PET-OMat-S (machine-learned potential) run on tetragonal Sn₃Ni₄CoY₂ in P4̄m2, No. 115 finished: E_form = -0.38 eV atom⁻¹
N12 run on CuAl in R-3m finished: calculated VBM–CBM gap = 0.00 eV; vs observed: CuAl (body-centered orthorhombic): band gap 0 eV (metallic, no gap)
rVV10 run on C2H16B9N in P21 finished: E_form = -0.10 eV atom⁻¹
PBEsol+DMFT run on hexagonal Fe₅Sc in P6/mmm, No. 191 finished: largest long-lived d-shell local moment in the paramagnetic state = 1.584 μ_B, highest instantaneous on-site magnetic moment of the d electrons = 2.261 μ_B, quasiparticle mass enhancement 1/Z = 3.632
MS-B86bl run on tetragonal Ta₈Ge in I4/mmm, No. 139, same cell size and shape as Ta₈In finished: density of states N(E) averaged over approximately EF ± 0.2 eV = 1.010 states/eV per atom
HSE06 run on cubic Pd₇Fe in Fm3̄m, No. 225 (remark: doubtful: it includes the strain energy of another functional's geometry) finished: E_form = -0.20 eV atom⁻¹
OFR2 run on tetragonal Ni₂C in P4₂/mnm, No. 136, same cell size and shape as Ni₂N finished: density of states N(E) averaged over approximately EF ± 0.2 eV = 0.333 states/eV per atom
r2SCAN run on Sr2MgPd4Sb3 in P-4m2, +3.6% biaxial strain in the (100) plane finished: calculated VBM–CBM gap = 0.00 eV
HSE06 run on CrPt4Ni3 in I4/mmm, -3.6% uniaxial strain along [001], other dimensions held finished: density of states N(E) averaged over approximately EF ± 0.2 eV = 0.379 states/eV per atom, spin polarization near EF = -42.93 %, maximum spin magnetic moment on a single atom = 2.952 μ_B
Stillinger-Weber (force field) run on trigonal Hg₅Se₄Te in P3m1, No. 156 finished: atomic volume = 29.2 Å³ per atom
r²SCAN+rVV10 run on NiCuAl2 in Cmme finished: calculated VBM–CBM gap = 0.00 eV
HSE06 run on alpha-NiMoO4 in C2/m, +1.6% biaxial strain in the (100) plane finished: net magnetization = 0.33 μB/atom
WC run on TiPdSi2 in P4/mmm, -1% biaxial strain in the (001) plane finished: density of states N(E) averaged over approximately EF ± 0.2 eV = 0.472 states/eV per atom, Fermi velocity averaged over the Fermi surface = 4.424 10⁵ m/s
PBEsol run on tetragonal Co₄FeW₃ in I4/mmm, No. 139 finished: D_calc = 14.46 g/cc, average nearest-neighbour interatomic distance = 2.540 Å, a = 3.676 Å, c lattice constant = 14.32 Å, average distance from the W site to its 12 nearest neighbors = 2.587 Å
PBEsol run on hexagonal CrTaZrC in P6̄m2, No. 187 finished: E_form = -0.07 eV atom⁻¹
mBEEF run on C34H20F4O2 in P-1, at 4.5 GPa (remark: doubtful) finished: conduction-band effective mass = 2.03 m_e
PET-OMAD-S (machine-learned potential) run on monoclinic WLuCa₂O₆ in C2/m, No. 12 (remark: without LO-TO splitting) finished: highest phonon wavenumber at q = 0 (without LO–TO splitting) = 752 cm-1
PBEsol run on tetragonal AgGdS₂ in I4₁md, No. 109 finished: maximum spin magnetic moment on a single atom = 6.746 μ_B, harmonic average of the effective mass of holes over crystal directions = 0.551 m_e
HSE06 run on TiSi4C5 in R3m finished: calculated VBM–CBM gap = 1.76 eV
PBEsol+SOC run on cubic NiPtBa₂S₆ in Fm3̄m, No. 225 finished: density of states N(E) averaged over approximately EF ± 0.2 eV = 1.014 states/eV per atom
rVV10 run on monoclinic C₇H₈As₂O₂ in Cc, No. 9 finished: calculated VBM–CBM gap = 0.55 eV
rVV10 run on monoclinic C₂H₄N₂Te₂ in P2₁/c, No. 14 finished: E_form = 0.25 eV atom⁻¹
HSE06 run on GdYO4 in Cm, on the lattice of LuYO4 finished: harmonic average of the effective mass of holes over crystal directions = 1.773 m_e, maximum spin magnetic moment on a single atom = 6.840 μ_B
BLYP run on LaPt2Ga in P63/mmc finished: E_form = -1.04 eV atom⁻¹
PET-OMAD-S (machine-learned potential) run on Ga2Al4AsBi5 in P3m1, on the lattice of Ga2Al4AsSb5 finished: compression modulus = 62 GPa
rev-vdW-DF2 run on Kr in P63/mmc, at 4 GPa finished: harmonic average of the effective mass of holes over crystal directions = 1.218 m_e
HISS run on La3Si2C2 in I4/mmm finished: calculated VBM–CBM gap = 0.00 eV
HSE06+BSE run on monoclinic ZrHf₂Pb₂O₈ in C2/m, No. 12, at 10 GPa finished: power reflection coefficient at 589 nm = 16.54 %, 589 nm refractive index = 2.371
HSE06 run on Pd3InSn2 in P-6m2, at 2 GPa finished: calculated VBM–CBM gap = 0.00 eV
SevenNet-0+D3(BJ) (machine-learned potential) run on C2H10N2O5 in P21212, +1.6% biaxial strain in the (100) plane finished: atomic volume = 8.2 Å³ per atom; vs observed: unstrained C2H10N2O5 (P21212): volume 8.30 Å³/atom (diffraction)
r2SCAN run on monoclinic V₄TaZr in Cm, No. 8 finished: a = 10.34 Å, unit cell dimension b = 10.13 Å, c lattice constant = 8.732 Å, D_calc = 8.400 g/cc, average nearest-neighbour interatomic distance = 2.628 Å, β (conventional cell) = 124.6 degrees
rVV10 run on ScOI in C2/m, -3% biaxial strain in the (100) plane, other dimensions held finished: harmonic average of the effective mass of holes over crystal directions = 0.658 m_e, average of the two in-plane principal stresses (tension taken as positive) = -5.419 GPa